compound & symmetry & measured & method & remark & magnetization M [Bohr magnetons per atom] \\
\hline
SrCrHO₂ & P4/mmm & - & DFT-r2SCAN & - & 0.00 \\
Sc16IrC8 & P-3m1 & - & DFT-r2SCAN & - & 0.00 \\
CuZn(OH)₃Cl & P2₁/m & - & r2SCAN+U+rVV10 & - & 0.00 \\
Na₂TiTeO₆ & R3 & - & DFT-r2SCAN & - & 0.00 \\
Fe3Co & P4/mmm & Fe0.75Co0.25 (alloy, Im-3m): saturation moment per atom 2.45 μB (magnetization) & DFT-r2SCAN & - & 2.44 \\
CaCr₄C₄ & I4/m & - & DFT-r2SCAN & - & 0.33 \\
AgInGeSe₄ & I-4 & - & DFT-HSE06 & - & 0.00 \\
CuTi6N4 & R-3m & - & DFT-r2SCAN & - & 0.00 \\
DyPt3Si2 & Imma & - & DFT-r2SCAN & 4f moments left out; the magnetic order is undecided & 0.05 \\
BaAl₂Si₂O₈ & C2/c & - & DFT-r2SCAN & - & 0.00 \\
NiIr₇ & Fm-3m & - & DFT-r2SCAN & - & 0.32 \\
Ag₁₆Ga₁₅SbTe₈S₂₄ & P1 & - & r2SCANh & - & 0.00 \\
SrCu2Al9 & I41/amd & - & DFT-r2SCAN & - & 0.00 \\
Ba₅Sc₆O₁₄ & Cmc2₁ & - & PBE0 & - & 0.00 \\
Zn₁₆ZrSi₇O₃₂ & I-4 & - & r2SCANh & - & 0.00 \\
CaIn₂O₄ & Fd-3m & - & r2SCANh & - & 0.00 \\
YRh₆As₄ & P-6m2 & - & DFT-r2SCAN & - & 0.00 \\
Mg₈Ir₇VF₄₈ & R-3 & - & DFT-r2SCAN & the magnetic order is undecided & 0.06 \\
In2SnS & I-42d & - & HSE06+D3 & - & 0.00 \\
Ti₂CN & P4/mmm & - & DFT-r2SCAN & - & 0.00 \\
NaInTe₂ & Ibam & - & DFT-r2SCAN & - & 0.00 \\
Au₂Bi₃ & P6₃/mmc & - & r2SCAN+rVV10 & - & 0.00 \\
ordered SrGa₁.₅Al₀.₅ & P-6m2 & - & DFT-r2SCAN & - & 0.00 \\
Mg₂In₂Se₄S & P-3m1 & - & HSE06+D3 & - & 0.00 \\